{"compound": "delafossite CuScO2", "space_group": "R-3m", "method": "the Bethe-Salpeter equation (on r²SCAN's bands)", "S_1 exciton binding energy (BSE) [eV]": 0.280, "splitting between the lowest singlet and the lowest bright exciton [meV]": 0.000, "total oscillator strength of the lowest bright exciton [per nm³]": 3.68, "lab value": "exciton binding = 0.38 eV (the top of a reported range from 0.3 eV)"}
{"compound": "RhTaO4", "space_group": "I4_1md", "method": "HSE06 hybrid DFT", "calculated E_gap [eV]": 2.7}